Calculated properties

Ni7Sc2O10(-212) [No. 2] by r2SCAN+U → surface energy per unit area 1.2 J/m2
YAl3 (yttrium trialuminide) [No. 194] by DFT-r2SCAN → formation enthalpy -0.4 eV atom⁻¹
Li3Zn4NbS8 [No. 81] by DFT-r2SCAN → formation enthalpy -1.1 eV atom⁻¹
B2O3 (diboron trioxide) [No. 174], no spin by DFT-r2SCAN → cell volume per atom 14 Å³/atom [lab value: B2O3 (P3121): volume 9.05 Å³/atom (diffraction)]